DFT results

crystal; symmetry; system; theory; average volume per atom [Å³/atom]; measured
PdTeSe₄; P1̄; -; r²SCAN+rVV10; 25; -
Ti₂CrH₆; Fm3̄m; -; r2SCAN; 7; -
SbTeCl; P63mc; -; r²SCAN+rVV10; 31; -
ErCuS2; Pnma; -; r2SCAN; 20; volume 20.58 Å³/atom (diffraction)
HfNbBe₂B₂; P6₃/mmc; -; r2SCAN; 11; -
Ta₃W₂Al₃B; P6₃/mcm; -; PBE; 15; -
Fe3Al2Cr3O12; R3; -; r2SCAN; 10; -
Rb₃Bi; P6₃/m; -; r2SCAN; 62; -
Sr₂Cd₁₇; R3̄m; -; r2SCAN; 23; -
Li₃RuO₃; P1; -; r2SCAN; 9; -
KMnO₂; P4̄m2; -; r2SCAN; 18; -
KCu₄Se₃; P4/mmm; -; r2SCAN; 19; -
In₂WO₆; P4₂/mnm; -; r2SCAN; 12; -
Al₃O₂; R3̄m; nonmagnetic calculation; r2SCAN; 12; -
MgSnF₆; R3̄; -; r2SCAN; 13; -
MgNi₃O₄; Pm3̄m; -; r²SCAN+U; 9; -